Computed values

tetragonal Br₄Cl₂Cs₂Te (space group I4/mmm), on the lattice of Rb2TeCl2Br4
functional: HSE06
remark: without LO-TO splitting
highest-frequency Γ mode without LO–TO splitting: 264 1/cm

orthorhombic Ir₂RuW (space group Ama2)
functional: vdW-DF-cx
calculated band gap: 0.0 eV

tetragonal Cl₂CuK (space group I-42d), -1.5% biaxial strain in the (001) plane
functional: PBEsol
lowest optical phonon frequency at Γ (imaginary shown as negative): 41.02 1/cm
orientationally averaged electronic relative permittivity ε_r,∞: 3.451
mean long-wavelength refractive index: 1.858

orthorhombic ordered Sn₀.₅Ge₀.₅S₀.₅Se₀.₅ (space group Pmmn)
functional: PBEsol
calculated band gap: 0.0 eV

rhombohedral BaTiO3 (space group R3m)
functional: evGW0@r2SCAN
calculated direct band gap: 4.667 eV
measured: BaTiO3 (P4mm): smallest direct gap = 3.05 eV (298 K, optical absorption)

monoclinic B₂MgS₂Se₂ (space group Cm)
functional: r2SCAN
remark: doubtful
hole eff. mass (directional harmonic avg.): 0.629 m_0

rhombohedral BrCuO₂Sr₂ (space group R-3m)
functional: PBEsol
volume: 22 Å^3/atom
measured: volume = 22.21 Å³/atom (diffraction)

hexagonal C₂STi₄Zn (space group P-6m2)
functional: PBEsol
bulk modulus K: 153 GPa

monoclinic ordered CsK₁.₅Na₀.₅H₂F (space group C2)
functional: HSE06
calculated band gap: 4.2 eV

hexagonal BaCuSn (space group P-6m2)
functional: HSE06
bulk modulus K: 40 GPa

rhombohedral CCdN₂ (space group R-3m)
functional: LDA
E_form: -0.1 eV per atom

AuCd-type IrMo, -1% biaxial strain in the (001) plane
functional: HSE06
volume: 14 Å^3/atom
measured: unstrained IrMo (Pmma): volume = 14.64 Å³/atom (diffraction)

SrAuGa2Sn (space group Imm2)
functional: HISS
calculated band gap: 0.0 eV

orthorhombic ordered Sc₀.₂₅Ga₀.₅Al₀.₂₅N (space group Cmmm)
functional: PBEsol
lowest optical phonon frequency at Γ (imaginary shown as negative): 141.9 1/cm

orthorhombic As₃In₄N (space group Amm2)
functional: r2SCAN
remark: without LO-TO splitting
highest-frequency Γ mode without LO–TO splitting: 439 1/cm

tetragonal Mn₂Pt₃ (space group I4/mmm)
functional: OFR2
remark: not the ground state
volume: 15 Å^3/atom